C15 KBi2: theory against experiment

Debye temperature. Calculations give 116 K with r2SCAN+rVV10, 110.5 K with MACE-MPA-0 (machine-learned potential), 131.6 K with PET-OMat-S (machine-learned potential) and 131 K with PET-OMAD-S (machine-learned potential). In the lab it is 123.4 K (single crystal, calorimetric, low-temperature specific heat).

Electron-phonon coupling. Calculations give 0.85 with linear response in PBEsol. Experiment gives 0.774 (by McMillan's formula, inverted McMillan formula from Tc and the Debye temperature).